DFT results

[r2SCAN meta-GGA] (001)-oriented Y2Zr2N3 surface (C2/m): E_vac − E_F = 3.60 eV
[r2SCAN meta-GGA] U6Ni3Cu3Sb8 (C2): max. atomic moment = 2.39 Bohr magnetons, magnetisation μ_0M = 0.40 T, magnitude of the spin polarization at the Fermi level = 100 %, energy of the lowest non-ferromagnetic order relative to the ferromagnetic state = 15 meV per magnetic atom
[HSE06 hybrid DFT] zircon-type LuPO4: cell volume per atom = 11.6 A^3/atom [expt.: volume = 11.40 Å³/atom (diffraction)]
[r2SCAN meta-GGA] Na2Nb4O11 (Cc): shear modulus = 54 GPa, elastic modulus = 143 GPa
[HSEsol] In8As8SeS31 (P1): computed band gap with SOC = 2.84 eV, ρ = 3.52 g/cm3, energy relative to competing phases = 76 meV/atom
[r2SCAN meta-GGA] (101)-oriented FeCo2Al4 surface (I4/mmm): surface energy = 1.96 J/m^2
[r²SCAN+rVV10] (10-11)-oriented SrCd2Sb2 surface (P-3m1): IP = 4.00 eV
[r2SCAN meta-GGA] NiAs-type VP: max. atomic moment = 1.14 Bohr magnetons, magnetisation μ_0M = 0.00 T, magnitude of the spin polarization at the Fermi level = 0.00 %, energy of the lowest non-ferromagnetic order relative to the ferromagnetic state = -61 meV per magnetic atom
[r2SCAN meta-GGA] (212)-oriented VNi2Ir surface (P4/mmm): surface energy = 2.74 J/m^2
[r²SCAN+D4] ScGeSe3 (Cmc2_1): heat of formation = -1.03 eV/atom
[r2SCAN meta-GGA] Fe4Al3 (R-3m): ρ = 5.73 g/cm3, energy relative to competing phases = 51 meV/atom, cohesive energy = 4.39 eV/atom, N(E_F) = 0.56 per eV per atom
[r2SCAN meta-GGA] PrCo2Ge2 (I4/mmm) (remark: 4f levels left out): computed energy band gap = 0.00 eV
[DFT (PBEsol)] CrGe2 (P6_222): heat of formation = 0.00 eV/atom
[r2SCAN meta-GGA] (10-12)-oriented Lu4SnN3 surface (P6_3/mmc): E_vac − E_F = 3.05 eV
[r2SCAN meta-GGA] monoclinic Dy2O3, Ag in an interstitial position (remark: 4f moments left out): change in total magnetization of the cell upon insertion of one Ag atom = 0.00 Bohr magnetons
[r2SCAN meta-GGA] (105)-oriented GdNi2Ge2 surface (I4/mmm): E_vac − E_F = 3.86 eV